1. B2 AlRu [Pm-3m]: PBE+rVV10L calculated band gap Eg 0.00 eV [measured: band gap = 0 eV (metallic, no gap)]